Within HSE06, rhombohedral K₂O₃Sn₂ is found to have an average volume per atom of 21.6 Å³ per atom. In experiments on K2O3Sn2 (R-3m), the volume is 21.28 Å³/atom (diffraction). intermetallic Ca₃InSn₃ [P1̄] was studied in r2SCAN+rVV10, where its average volume per atom equals 28.9 Å³ per atom. Within r2SCAN+rVV10, intermetallic Pr₁₂Ni₆Bi [Im3̄] is found to have an elongation of the equilibrium morphology of 1, an ECS flatness of 1, a surface energy weighted by Wulff facet area fractions of 1.06 J/m^2, an E_form (5 nm NP) of -0.062 eV atom⁻¹, a particle sphericity from the Wulff construction of 0.97 and an area fraction of {100} facets in the Wulff shape of 11.7 %. Within r2SCAN, bilayer perovskite O₇Rh₂Sr₃ is found to have a ρ of 6.15 g/cm3, a formation energy ΔE_cp relative to the most competing phases of 10 meV/atom, an E_coh of 5.05 eV atom⁻¹ and a density of states at the Fermi level of 0.37 per eV per atom.